With MN12-SX, we obtain for Ba2LaTaO6 in C2/m a calculated E_g of 5.20 eV.
Calculations on Mg3BN3 in P4/mmm ([110]–[001] shear strain: +2.4%) with rSCAN yield a calculated E_g of 0.69 eV.
Calculations on Ga7NAs6 in R3 (same cell size and shape as Al7NAs6) with PBEsol yield a calculated E_g of 0.28 eV.
Calculations on cubic BAs in F-43m (+5.4% shear strain between [110] and [001]) with BEEF-vdW yield a calculated E_g of 1.03 eV. Measurements on unstrained BAs (zincblende, F-43m) find a band gap of 1.83 eV (single crystal, UV-Vis transmission).
With r2SCAN+rVV10, we obtain for TaSeS in P2/m (same cell size and shape as PtSeS) a calculated E_g of 0.00 eV. In the lab, unstrained TaSeS (phase not stated) shows a band gap of 0 eV (a metal, no gap).
Calculations on LiAsF6 in C2/m with HSE06 yield a calculated E_g of 8.16 eV.
With CAM-B3LYP, we obtain for CdSeO4 in Pmn2_1 (same cell size and shape as MgSeO4) a calculated E_g of 7.48 eV.
With HISS, we obtain for MgGa2Se4 in P-42m a calculated E_g of 2.64 eV. In experiments on MgGa2Se4 (defect chalcopyrite-like, tetragonal, I-4), the band gap is 2.96 eV (powder, 300 K, UV-Vis-NIR diffuse reflectance).
With r2SCANh, we obtain for Na2ZnSnCl6 in R3 (same cell size and shape as Na2CdSnCl6) a calculated E_g of 3.89 eV.
Calculations on InAlN2 in R-3m (+0.8% biaxial strain in the (11-20) plane) with HSE06 yield a calculated E_g of 2.97 eV. Experimentally, Al0.5In0.5N (alloy, wurtzite, P63mc) has an optical gap of 2.56 eV (film, sputtered on sapphire, degenerate n-type 10^20-10^21 cm-3, Burstein-Moss shifted).
Calculations on SrRuP in P4/nmm (-1.6% equibiaxial strain in (001)) with HSE06 yield a calculated E_g of 0.00 eV.
With HSE06, we obtain for TaPt5 in P2/m a calculated E_g of 0.00 eV.